First-principles data

Calculations on MgCdSn₂P₂As₂ (P1) with SevenNet-0 (machine-learned potential) yield a volume of 27.2 Å³ per atom. With r2SCAN, we obtain for In₆AlAs₆Sb (R3m) (at 1 GPa) a volume of 28.1 Å³ per atom. Calculations on MgO (magnesium monoxide) (+1.5% shear strain between [001] and [110]) with B1WC yield a theoretical smallest direct gap of 6.215 eV. In the lab, unstrained MgO (rocksalt, Fm-3m) shows a band gap of 7.5 eV (direct). Calculations on CdPb₅Se₆ (C2/m) with PBEsol yield a formation energy of -0.52 eV per atom. Calculations on Ga₃AlAsSb₃ (Pmm2) (-2.4% biaxial strain in the (100) plane) with r2SCAN yield a volume of 26.4 Å³ per atom. With PBEsol, we obtain for LuInGa₂N₄ (P3m1) (on the lattice of ScInGa2N4) a theoretical band gap of 1.00 eV. With r2SCAN, we obtain for Hg2SnSiAs4 (I-4) a lowest optical phonon at the zone centre (negative if imaginary) of 24.14 cm⁻¹, a mean lattice thermal conductivity at 300 K of 1.042 W/(m K), a lattice thermal conductivity across the c axis at 300 K of 1.131 W/(m K) and a mean lattice thermal conductivity at 300 K with a single isotope of each element of 1.050 W/(m K). With r²SCAN+D3(BJ), we obtain for BiSb₃Se₂Te₄ (Pm) a volume of 31.5 Å³ per atom. Calculations on magnesium metagermanate ilmenite (+1% uniaxial strain along [0001], other dimensions held) with ωB97X yield a theoretical smallest direct gap of 11.11 eV. Experiment gives unstrained MgGeO3 (Pbca) an optical gap of 5.68 eV (polycrystal, 295 K, diffuse reflectance). Calculations on MgTiRhIn (F-43m) with TM yield a hole mass (harmonic mean over directions) of 0.941 m_e. With r²SCAN+D3(BJ), we obtain for 1T-titanium(IV) telluride (P-3m1) (+1.5% uniaxial strain along [1-100]) a lattice constant a of 3.820 Å, a lattice constant c of 6.513 Å, a density of 6.172 g/cm³, a mean distance to the nearest neighbour of 2.761 Å, a shortest distance from Te to its first shell of neighbours of 2.761 Å and a longest distance from Te to its first shell of neighbours of 2.773 Å. As measured, unstrained TiTe2 (P-3m1) has a density of 6.24 g/cm³. As measured, unstrained TiTe2 (hexagonal, P-3m1) has a = 3.77, c = 6.49 Å. Calculations on K₂FeGeTe₄ (I-42m) (+1% uniaxial strain along [001], other dimensions held) with M06-SX (remark: doubtful: the cell isn't fully relaxed) yield a largest spin moment on one atom of 3.647 μB, an energy relative to the unstrained cell of 0.907 meV/atom and a uniaxial stress, positive in tension of 0.710 GPa. Calculations on Hf₂N₂Se (P6₃/mmc) (on the lattice of Hf2N2S) with HSE06 yield a theoretical band gap of 1.46 eV. Calculations on Mg₆S₅Te (Cm) with vdW-DF2 (remark: doubtful: it includes the strain energy of another functional's geometry) yield a formation energy of -1.61 eV per atom. Calculations on ZnTiO₃ (zinc metatitanate) (P-1) with HSE06 yield a theoretical smallest direct gap of 5.129 eV. As measured, ZnTiO3 (R-3) has a band gap of 3.06 eV. With PBEsol, we obtain for Sc₃FeO (Pm-3m) (-1.5% biaxial strain in the (111) plane) a density of states within about 0.2 eV of the Fermi level of 1.090 states/eV per atom, a spin polarisation near the Fermi level of 18.84 %, a largest spin moment on one atom of 2.111 μB, an energy relative to the unstrained cell of 4.633 meV/atom and a mean in-plane stress, positive in tension of -3.301 GPa.